Calculated properties

Crystal, Space group, System, Functional, Remark, EA [eV], experiment
lanthanum tantalate, C2/m, "(1 1 0) surface plane, 7.7 Å film", PBEsol, -, 2.0, -
BiSbTe3, P21/m, "sheet, 2 layers", LDA, -, 4.7, -
TiMoTe2Se2, -, sheet, MS2, -, 5.1, -
WMoS3Se, Cm, "sheet, 2 layers", PBE0@PBE, doubtful, 3.9, -
orthorhombic calcium chloride, Pnnm, "(0 0 1) surface plane, 6.2 Å film", HSE06, -, 1.5, -
α-GeSe, Pnma, "sheet, 2 layers", rev-vdW-DF2, -, 3.7, GeSe (Pnma): electron affinity 4.27 eV (ionisation energy less the band gap)
LiBaGaP2, I-4m2, "(1 0 0) surface plane, 7.9 Å film", PBE, -, 3.7, -
cinnabar mercury telluride, -, "(10-10) surface plane, 14.9 Å film", PBE, -, 4.3, HgTe (F-43m): electron affinity 5.5 eV
tetraindium triselenide, Pnnm, "(1 0 0) surface plane, 12.1 Å film", LDA, -, 4.4, -
rock salt cadmium selenide, -, "(1 1 0) surface plane, 8.0 Å film", r2SCAN, -, 4.8, "CdSe (hexagonal, P63mc): electron affinity 4.95 eV"
WMoS4, C2/m, "sheet, 2 layers", HSE06, -, 3.9, -
hafnium silicate, F-43m, "(1 1 0) surface plane, 8.7 Å film", PBE, -, 5.2, -
wurtzite MgO, P63mc, "(10-10) surface, 14.3 Å film", LAK, -, 2.3, MgO (Fm-3m): electron affinity 1 eV
BiSbSeTe2, P2/m, "sheet, 3 layers", HSE03, -, 4.5, -
BiSb3O4Br4, -, sheet, WC, doubtful, 5.0, -
Al2GeSiO7, Cm, "(010) surface, 11.8 Å film", HSE06@PBE, -, 3.7, -
HfSn2S6, C2/m, "sheet, 1 layer", PBE+D3(BJ), -, 5.6, -
strontium nitride iodide, R-3m, "(11-20) surface plane, 7.9 Å film", HSE06, -, 1.6, -
KSr2AsI2, P-6m2, "(11-20) surface plane, 9.0 Å film", PBEsol, -, 2.4, -
lead iodide, -, sheet, PBEsol, -, 3.7, -
Cd5S2Se2Te, I-4m2, "(100) surface, 8.6 Å film", HSEsol, -, 4.1, -
Bi5SbTe9, -, "V(Te)⁰ (site 5 of 9) in a sheet, 30-atom cell", rev-vdW-DF2, -, 4.5, -
rutile-type zirconia, -, "(1 0 0) surface plane, 9.7 Å film", PBE, -, 3.4, ZrO2 (phase not stated): electron affinity 2.4 eV
SnPtS4, P2/m, "sheet, 2 layers", HSE06@PBE, -, 4.7, -